Computed values

CuGaS2 (space group P63/mmc) by DFT (r2SCAN) → hole effective mass mh* harmonically averaged over directions 0.644 m_0 [experiment: CuGaS2 (I-42d): hole mass = 0.69 m_e (single crystal, Hall-effect analysis)]
Ag2HgSiS4 (space group I-42m) by optPBE-vdW → hole effective mass mh* harmonically averaged over directions 1.188 m_0
yttrium indium sulfide (YInS₃) (space group R3c) by DFT (LDA) (remark: doubtful) → hole effective mass mh* harmonically averaged over directions 1.071 m_0
tin mercury sulfide (SnHgS₂) (space group R3m) by GLLB-SC → hole effective mass mh* harmonically averaged over directions 0.787 m_0
potassium silver gold fluoride (K₃Ag₂AuF₆) (space group C2/m) by HISS+SOC (remark: doubtful) → hole effective mass mh* harmonically averaged over directions 2.716 m_0
ScBiAl2O6 (space group R3) by DFT (PBEsol) → hole effective mass mh* harmonically averaged over directions 1.534 m_0, G_Hill 96.18 GPa, Young's modulus (Voigt–Reuss–Hill average) 242.5 GPa, frequency of the highest optical mode at Γ in the computed cell 716.1 cm⁻¹, energy of mixing ΔE_mix (reference states: BiAlO₃ and ScAlO₃, both in space group R3c) 38.46 meV atom⁻¹, Poisson's ratio (Voigt–Reuss–Hill average) 0.261
Al₂TeSSe (space group Cc) by PBEsol+D3(BJ) → hole effective mass mh* harmonically averaged over directions 0.709 m_0
HfSiGe₂O₈ (space group Cmmm) by r2SCAN+SOC → hole effective mass mh* harmonically averaged over directions 1.770 m_0
Sr2SbBr (space group I41/amd) by DFT (LDA) → hole effective mass mh* harmonically averaged over directions 0.277 m_0, G_Hill 19.62 GPa, Young's modulus (Voigt–Reuss–Hill average) 48.86 GPa, C11 91.72 GPa, C12 9.78 GPa, C13 9.80 GPa
Li2PbGeS3Se (space group Cm) by LAK → hole effective mass mh* harmonically averaged over directions 0.577 m_0
Lu2AlGaW2O12 (space group P-3) by DFT (PBEsol) (remark: doubtful) → hole effective mass mh* harmonically averaged over directions 2.232 m_0
thallium tin zinc telluride (Tl₂SnZn₂Te₄) (space group C2/m) by r2SCAN+SOC → hole effective mass mh* harmonically averaged over directions 0.361 m_0
K2PdF3Br (space group Amm2) by AM05 (remark: doubtful) → hole effective mass mh* harmonically averaged over directions 1.880 m_0
calcium lead molybdenum oxide (CaPbMo₂O₈) (space group I4̄) by PBEsol+U → hole effective mass mh* harmonically averaged over directions 2.005 m_0
Cd₄SSeTe₂ (space group I4̄2m) by PBEsol+D3(BJ)+U → hole effective mass mh* harmonically averaged over directions 0.150 m_0
ZnHfS₂O (space group Cc) by r2SCAN+D3(BJ)-ATM → hole effective mass mh* harmonically averaged over directions 0.580 m_0, frequency of the highest optical mode at Γ in the computed cell 677.6 cm⁻¹
CsLiGeF₆ (space group P312) by DFT (PBEsol) (remark: doubtful) → hole effective mass mh* harmonically averaged over directions 3.536 m_0
sodium lithium tin oxide (Na₃LiSn₂O₆) (space group P1) by DFT (r2SCAN) (remark: doubtful) → hole effective mass mh* harmonically averaged over directions 2.779 m_0
KRb2YI6 (space group R-3) by rMS-RPBEl (remark: doubtful) → hole effective mass mh* harmonically averaged over directions 7.657 m_0
Mg₂Zn₄S₅Te (space group P3) by SOGGA → hole effective mass mh* harmonically averaged over directions 0.426 m_0
rubidium lutetium indium iodide (Rb₂LuInI₆) (space group Fm3̄m) by r2SCAN+D4 → hole effective mass mh* harmonically averaged over directions 0.482 m_0, frequency of the highest optical mode at Γ in the computed cell 132.6 cm⁻¹
CsSiH₃ (space group P2₁/m) by DFT (PBEsol) → hole effective mass mh* harmonically averaged over directions 1.354 m_0, G_Hill 5.54 GPa, Young's modulus (Voigt–Reuss–Hill average) 14.27 GPa, Poisson's ratio (Voigt–Reuss–Hill average) 0.288, longitudinal wave velocity of the polycrystalline aggregate 2.592 km s⁻¹
calcium zirconate (space group R3̄) by PBEsol+U (remark: doubtful) → hole effective mass mh* harmonically averaged over directions 2.391 m_0
Ba₂TeCl₂ (space group P3̄m1) by TASK (remark: doubtful) → hole effective mass mh* harmonically averaged over directions 1.948 m_0
potassium sodium chloride (K₃NaCl₄) (space group Cmmm) by DFT (r2SCAN) → hole effective mass mh* harmonically averaged over directions 1.639 m_0
KNa2H2F (space group Amm2) by DFT (PBEsol) → hole effective mass mh* harmonically averaged over directions 1.606 m_0, G_Hill 17.01 GPa, Young's modulus (Voigt–Reuss–Hill average) 41.74 GPa, frequency of the highest optical mode at Γ in the computed cell 887.0 cm⁻¹, energy of mixing ΔE_mix (reference states: K₃H₂F and Na₃H₂F, both in space group I4/mmm) 37.09 meV atom⁻¹, Poisson's ratio (Voigt–Reuss–Hill average) 0.227
barium calcium tantalum oxide (Ba₂CaTa₂O₈) (space group R3̄m) by WC (remark: doubtful) → hole effective mass mh* harmonically averaged over directions 2.622 m_0
CuIn3P2S2 (space group P-4m2) by DFT (r2SCAN) (remark: doubtful: the gap is so narrow that the bands may be inverted) → hole effective mass mh* harmonically averaged over directions 0.241 m_0
CsMg₄P₂As (space group P4/mmm) by DFT (r2SCAN) → hole effective mass mh* harmonically averaged over directions 1.207 m_0
InSbS₃ (space group Cmc2₁) by TASK → hole effective mass mh* harmonically averaged over directions 0.624 m_0
AgAlSeS (space group I2₁2₁2₁) by DFT (LDA) (remark: doubtful) → hole effective mass mh* harmonically averaged over directions 0.506 m_0
InAlSe2 (space group R3m) by TASK (remark: doubtful: the gap is so narrow that the bands may be inverted) → hole effective mass mh* harmonically averaged over directions 0.252 m_0